Computed values

r²SCAN+rVV10 predicts that ordered WSe₁.₇₅Te₀.₂₅ (P3m1) (ε_biax = -3.6% in the (0001) plane) has a calculated bandgap energy of 0.78 eV.
Experiment gives NaF (Fm-3m) a band gap of 11.5 eV (approximate). GW (G0W0@LDA) gives B1 sodium fluoride a calculated min. direct gap of 10.67 eV.
SevenNet-0+D3(BJ) (machine-learned potential) gives Ca₃Ga₂O₅Cl₂ (I4/mmm) a bulk modulus K of 83 GPa.
DFT-PBEsol gives TiSiC₂ (R3m) (+0.8% axial strain in the [0001] direction) an average lateral strain of -0.172 %.
As measured, CdS (P63mc) has a band gap of 2.4 eV (bulk). hybrid DFT (HSE06) predicts that NaCl-type cadmium sulfide has a calculated bandgap energy of 0.83 eV.
MACE-MPA-0 (machine-learned potential) gives CuAgBrI (R3m) a volume of 29.6 Å³/atom.
SCAN gives ordered Sn₀.₅Si₀.₅O₂ (I4₁md) a CBM effective mass of 0.28 m_e.
DFT (r2SCAN) gives InAlNSb (P3m1) a volume of 21.6 Å³/atom.
DFT (r2SCAN) gives Au₂PdAg (F-43m) (remark: without LO-TO splitting) a highest optical phonon frequency at Γ of 159 cm-1.
DFT-PBE predicts that CO₂ (carbon dioxide) (Cc) has an average distance from the C site to its 4 nearest neighbors of 1.403 Å.
DFT-PBEsol predicts that Y2CdZrO6 (P21/c) (remark: doubtful: it includes the strain energy of another functional's geometry) has a heat of formation of -3.02 eV per atom.
As measured, BaS (Fm-3m) has a highest zone-centre phonon of 150 cm⁻¹ (infrared reflection TO mode). DFT-PBEsol predicts that rock-salt barium sulfide (remark: without LO-TO splitting) has a highest optical phonon frequency at Γ of 145 cm-1.
DFT-PBEsol gives Au2BrI (R3m) a heat of formation of 0.03 eV per atom.
DFT (LDA) gives Ba2HfTiSe6 (Pmm2) (remark: doubtful) a D(E) averaged from about 0.2 eV below to about 0.2 eV above E_F of 0.124 states/eV per atom.
As measured, MgO (Fm-3m) has a density of 3.58 g/cm³ (magnesia) and a = 4.21 Å (NaCl type, 273 K, regression of lattice parameter data, value at 0 C). DFT-PBEsol gives B1 magnesium oxide a crystallographic density D_x of 3.567 g/cm3, a mean NN distance of 2.109 Å, a lattice parameter a of 4.218 Å and an average distance from the O site to its 6 nearest neighbors of 2.109 Å.
RPBE predicts that ordered InP₀.₅As₀.₅ (P-4m2) has a G_H of 26.84 GPa, a Hill-averaged Young's modulus of 68.25 GPa, a relative total energy (P3m1 phase taken as zero) of -7.08 meV per atom, a Hill-averaged Poisson ratio of 0.272, an empirically estimated Vickers hardness of 4.053 GPa and a polycrystalline P-wave velocity of 4.242 km s⁻¹.